compound, space group, system, functional, calculated electronic band gap [eV], lab value
rhombohedral ZnSiN2, R3m, -0.8% equibiaxial strain in (0001), HSE06@PBE, 2.3, -
GeS, Cmcm, on the lattice of SnS, HSE06@PBE, 1.8, "unstrained GeS (Pnma): band gap 1.59 eV (single crystal, room-temperature absorption)"
Ga3Al3AsP5, P1, -, GW (G₀W₀@PBE), 2.1, -
C14 ZrMn2, -, -, RPBE, 0.0, -
monoclinic SnSi7C8, Cm, under 6 GPa, HSE06@PBE, 2.5, -
H2ZnO2, -, "two-dimensional crystal, ε_biax = +2% in plane", hybrid DFT (HSE06), 4.0, -
orthorhombic Ge3Si5, Amm2, +1.5% equibiaxial strain in (001), PBEsol0, 1.4, -
trigonal MgCdHgTe3, P3m1, -, DFT (r2SCAN), 0.8, -
monoclinic ZnWO4, P2/c, +1.5% [100]/[010] shear strain, HSE06@PBE, 4.7, -
orthorhombic Cd2Zn2S3Te, Pmmm, -, LAK, 0.0, -
tetragonal Sr2TiNbO6, P4/mmm, +3% equibiaxial strain in (001), DFT-LDA, 0.0, -
monoclinic ZrTiN2O, Cc, -3% equibiaxial strain in (001), HSE06+D3(BJ)-ATM, 2.8, -